DFT results

Within LDA, neutral nickel on the niobium site (Ni_Nb) in Nb-Ni compound NbNi2 in I4/mmm (supercell size: 27 atoms) is found to have a near-Fermi-level density of states (DOS, window half-width ≈ 0.4 eV) of 0.757 states/eV per atom. Within r2SCAN+SOC, a neutral Sn interstitial in Ba2Mg4Sn3Sb in P-4m2 (40-atom cell, from the pure elements) (remark: doubtful: it includes the strain energy of another functional's geometry) is found to have a ΔEf of 2.59 eV. A thin (001)-oriented layer of W-Cr compound WCr (ca. 12 Å thick, outermost tungsten exchanged for molybdenum) was studied in HSE, where its near-Fermi-level density of states (DOS, window half-width ≈ 0.2 eV) equals 0.543 states/eV per atom. The (010) surface of MnCo2 in Cmcm (12.7 Å film) was studied in mBEEF, where its near-Fermi-level density of states (DOS, window half-width ≈ 0.2 eV) equals 1.071 states/eV per atom, its near-EF spin polarization equals -40.73 % and its highest spin moment of any atom equals 3.292 μB. Within SCAN, SrAl2S4 in I422 is found to have an orientationally averaged effective hole mass (harmonic average) of 1.378 m₀. Within EAM (force field), the Ni-Cu compound Ni7Cu2 in P-31m is found to have an average volume per atom of 11.2 A^3/atom. Within AM05, a (11-20) slab of yttrium copper selenide YCuSe2 in P3m1 (t_film = 8.1 Å) (remark: doubtful: it includes the strain energy of another functional's geometry) is found to have a specific surface energy of 0.60 J m⁻². Within GGA-PBEsol, the molybdenum aluminum nitride Mo2AlN in P6_3/mmc is found to have a near-Fermi-level density of states (DOS, window half-width ≈ 0.4 eV) of 0.715 states/eV per atom. Within N12, manganese replacing titanium (Mn_Ti) (12-fold site) in titanium telluride Ti5Te4 in I4/m (6.67% Mn-doped) is found to have a near-Fermi-level density of states (DOS, window half-width ≈ 0.4 eV) of 0.805 states/eV per atom, a near-EF spin polarization of 4.60 %, a net spin magnetization integrated over the cell of 1.551 μB and a highest spin moment of any atom of 2.097 μB. Within r²SCAN, the W-Ni-Ga compound WNi6Ga in P4/mmm is found to have an average volume per atom of 11.4 A^3/atom. the La-In-Ga compound La3InGa in Fmmm was studied in r²SCAN, where its E_form equals -0.57 eV atom⁻¹. Bismuth replacing cadmium (Bi_Cd) in Cu2CdSiSe4 in Pmn2_1 (1 out of 4) was studied in HLE16, where its net spin magnetization integrated over the cell equals 1 μB and its highest spin moment of any atom equals 0.509 μB. A sheet of TaCoTe2 in P21/c (1 layer) was studied in rVV10, where its cleavage energy Ecl equals 0.48 J m⁻². A neutral antimony monovacancy (V_Sb) (site 1 of 6) in In5Ga2AsSb6 in Cm (supercell size: 42 atoms) was studied in r²SCAN, where its average outward breathing displacement of the defect's nearest neighbours equals -0.388 Å and its largest atomic shift in the host crystal equals 0.602 Å. Germanium replacing indium (Ge_In) in Zr-In-Pb compound Zr5InPb3 in P6_3/mcm (1 out of 4) was studied in r²SCAN, where its near-Fermi-level density of states (DOS, window half-width ≈ 0.4 eV) equals 0.615 states/eV per atom. Within PBE0, Ga2GeO5 in Pnnm is found to have a theoretical maximum bandgap in the neighbourhood of the Fermi energy of 5.243 eV and a theoretical ε(lowest unoccupied) − ε(highest occupied) of 5.243 eV. the tin zirconium oxide SnZrO3 in P4mm was studied in GW (G0W0 from PBE), where its theoretical VBM–CBM gap equals 1.93 eV. A neutral Pd vacancy (10-fold site) in a sheet of Pd5SnTe2 (32-atom cell) was studied in r²SCAN (remark: doubtful), where its E_vac − EF equals 4.67 eV. Within PET-MAD-S 1.6+D3(BJ) (machine-learned potential), orthorhombic indium monosulfide in Pnnm is found to have an average volume per atom of 23.9 A^3/atom. Experimentally, it has a volume of 23.29 Å³/atom (diffraction). the gallium aluminum arsenide GaAlAs2 in P-3m1 was studied in r2SCAN+SOC, where its near-Fermi-level density of states (DOS, window half-width ≈ 0.4 eV) equals 0.315 states/eV per atom. The (111) surface of Ba2MgH6 in Fm-3m (13.8 Å film) was studied in HSE, where its IP equals 4.34 eV. Within HSE, a neutral Zr interstitial in HfZr2Cu in P4/mmm (32-atom cell, from the pure elements) (remark: doubtful: it includes the strain energy of another functional's geometry) is found to have a ΔEf of 4.21 eV. Boron replacing carbon (B_C) (next to 6 Ti) in titanium tantalum aluminum carbide Ti3TaAl2C2 in P3m1 (25% B-doped) was studied in rev-vdW-DF2, where its near-Fermi-level density of states (DOS, window half-width ≈ 0.4 eV) equals 0.481 states/eV per atom. Manganese replacing gallium (Mn_Ga) in vanadium gallium carbide V2GaC in P6_3/mmc (1 out of 8) was studied in r²SCAN, where its ΔE_sub equals 0.76 eV. Within SG4, neutral germanium on the gold site (Ge_Au) in zirconium gold germanide ZrAuGe2 in P4/mmm (supercell size: 32 atoms) is found to have a near-Fermi-level density of states (DOS, window half-width ≈ 0.4 eV) of 0.463 states/eV per atom. Within LDA, a (110) slab of Ti-Au-Zn compound TiAuZn2 in F-43m (t_film = 6.6 Å) is found to have an E_vac − EF of 4.69 eV. Within v2-sregTM, phosphorus replacing selenium (P_Se) (site 1 of 7) in W3ReSe7Te in Pm (14.3% P-doped) (remark: doubtful: the average over energy may be far from the value at the Fermi level itself, and can even change the other way) is found to have a near-Fermi-level density of states (DOS, window half-width ≈ 0.4 eV) of 0.083 states/eV per atom. A (010) slab of Rh-Ag-Zn compound Rh2AgZn3 in Cmmm (t_film = 12.7 Å) was studied in rev-vdW-DF2, where its E_vac − EF equals 5.01 eV. Within PET-OMAD-S (machine-learned potential), Ba2PdPH in P2_1/m is found to have a lowest Γ-point phonon frequency excluding acoustic modes (imaginary reported as negative) of 58.81 cm-1. Within r²SCAN, the Mg-La-In compound Mg2La3In in C2/m is found to have a near-Fermi-level density of states (DOS, window half-width ≈ 0.4 eV) of 0.920 states/eV per atom. Within BEEF-vdW, zirconium replacing niobium (Zr_Nb) (site 3 of 3) in 4H-niobium diselenide in P-6m2 (1 out of 12) (remark: doubtful: it includes the strain energy of another functional's geometry) is found to have a ΔE_sub of -0.75 eV. the Sr-Co-Ga compound SrCoGa5 in P4/mmm was studied in PBEsol+DMFT, where its largest long-lived d-shell local moment in the paramagnetic state equals 0.113 μB and its largest instantaneous d-shell moment m_inst equals 1.395 μB.